Calculated properties

According to r2SCAN+U, Al1 F6 K1 Mn1 (#62) has a volume of 13.4 Å³ per atom.
According to r2SCAN meta-GGA, Cu1 Ge1 Sr1 (#44) has a volume of 21.8 Å³ per atom.
According to r2SCAN meta-GGA, Sr3Cu8Sn4 (P63mc) has a volume of 19.6 Å³ per atom.
At the r2SCAN meta-GGA level, fcc scandium(III) hydride shows a volume of 6.7 Å³ per atom.
According to r2SCAN meta-GGA, Pd4 Ti1 Zn3 (#51) has a volume of 14.3 Å³ per atom.
At the r2SCAN+rVV10 level, Cs3Ce2BiSe6 (C2/m) shows a volume of 34.5 Å³ per atom.
At the r2SCAN+U level, NiCr3(PO4)4 (Pm) shows a volume of 10.8 Å³ per atom.
According to r2SCAN meta-GGA, Co1 Ge2 Ni3 (#2) has a volume of 12.0 Å³ per atom.
At the r2SCAN meta-GGA level, Ga3 Ni12 W1 (#123) shows a volume of 11.2 Å³ per atom.
At the r2SCAN meta-GGA level, F5 Ge4 O29 Y14 (#1) shows a volume of 13.9 Å³ per atom.
According to r2SCAN meta-GGA, C2 Ga2 Nb3 Ti1 (#156) has a volume of 14.2 Å³ per atom.
According to r2SCAN meta-GGA, Ga1 Ge1 Ir2 La1 (#129) has a volume of 18.7 Å³ per atom.
Experiment gives C2H4NaO6P (P2/c) a volume of 10.47 Å³/atom (diffraction). According to r2SCAN+rVV10, C2H4NaO6P (#13) has a volume of 10.1 Å³ per atom.
According to r2SCAN meta-GGA, La6 Nb1 O12 (#148) has a volume of 16.1 Å³ per atom.
According to r2SCAN meta-GGA, Li3MnTi2Se6 (P-1) has a volume of 19.3 Å³ per atom.
At the r2SCAN+U level, Cl5 Li1 Pu1 (#15) shows a volume of 30.8 Å³ per atom.
At the r2SCAN+rVV10 level, ZnRh2Te4 (Fd-3m) shows a volume of 24.9 Å³ per atom.
At the r2SCAN+rVV10 level, O5 Pb3 S1 (#36) shows a volume of 17.2 Å³ per atom.
According to r2SCAN meta-GGA, S3 Se4 Y8 Zn1 (#166) has a volume of 23.1 Å³ per atom.
At the r2SCAN meta-GGA level, Cu4 La1 Pt1 (#187) shows a volume of 16.2 Å³ per atom.
At the r2SCAN+U+rVV10 level, TiH2I3 (P63/mmc) shows a volume of 31.1 Å³ per atom.
At the r2SCAN meta-GGA level, Cu4 Ni15 V1 (#123) shows a volume of 10.7 Å³ per atom.
At the r2SCAN meta-GGA level, Ag5 F6 Tl1 (#12) shows a volume of 15.3 Å³ per atom.
According to r2SCAN meta-GGA, Al1 Ba2 F7 (#15) has a volume of 15.9 Å³ per atom.